Compound & Symmetry & System & experimental value & Theory & Remark & Result \\
\hline
ZnO & - & - & volume 11.90 Å³/atom (293 K, diffraction) & rigid-ion Morse (force field) & - & volume per atom 11.6 Å³ per atom \\
HfTiN & Pmn2$_1$ & - & - & DFT-PBE & - & d$_{max}$ from Hf to its first coordination shell 2.229 Å \\
GaSnC$_2$ & R-3m & under an applied pressure of 7.5 GPa & - & DFT-r2SCAN & - & average DOS within approximately ±0.2 eV of the Fermi level 0.417 states/eV per atom; average band velocity magnitude at E$_F$ 6.574 10⁵ m/s \\
B12GeC2 & Cm & -2.4% uniaxial strain along [001] & - & PET-MAD-S 1.6 (machine-learned potential) & - & volume per atom 8.0 Å³ per atom \\
3C-SiC & F-43m & - & highest zone-centre phonon 797.5 cm⁻¹ (3C (zinc blende), 292 K, FTIR reflectance) & Tersoff (force field) & without LO-TO splitting & highest Γ-point phonon frequency 990 1/cm \\
IrCoNiSi$_6$ & I4mm & ε$_{biax}$ = -3% in the (001) plane & - & DFT-PBE & - & average DOS within approximately ±0.2 eV of the Fermi level 0.262 states/eV per atom; strain energy 11.84 meV per atom; average in-plane normal stress (+ tensile, − compressive) -4.729 GPa \\
SnGeSb$_4$Te$_8$ & P2/m & -0.75% axial strain in the [100] direction & - & HSE06@PBE & doubtful: the step to a band edge, which was taken from another method's bands, may not hold here & calculated E$_g$^dir 0.429 eV \\
W$_3$MoTe$_8$ & Pm & ε$_{biax}$ = +1% in the (001) plane & - & PBE+D3(BJ) & - & d$_{max}$ from W to its first coordination shell 2.879 Å; lattice strain perpendicular to the (001) planes -1.128 % \\
Sn$_5$Ge$_3$Pb$_2$ & Cm & - & - & DFT-PBEsol & - & volume per atom 32.8 Å³ per atom \\
Al$_3$Nb$_3$N$_8$ & R-3m & - & - & PET-OMAD-S (machine-learned potential) & - & formation energy from the elements -1.07 eV atom⁻¹ \\
Rb$_2$TaNbO$_6$ & P4/mmm & - & - & DFT-PBE & - & calculated E$_g$^dir 1.857 eV \\
β-quartz-type BeF$_2$ & - & - & - & DFT-PBEsol & - & static dielectric constant ε$_0$ 3.4 \\
InGaY$_2$N$_4$ & Pm & - & - & HSE06@PBE & - & calculated bandgap energy 1.55 eV \\
GeSiN$_2$O & P2$_1$ & ε$_{biax}$ = +1.5% in the (100) plane & - & GLLB-SC & - & electron effective mass m* 0.43 mₑ \\
CrNbCN & R3m & - & - & PET-OMat-S (machine-learned potential) & - & formation energy from the elements -0.44 eV atom⁻¹ \\
NbWMoSi$_6$ & Imm2 & under an applied pressure of 8 GPa & - & MACE-MPA-0 (machine-learned potential) & - & volume per atom 13.5 Å³ per atom \\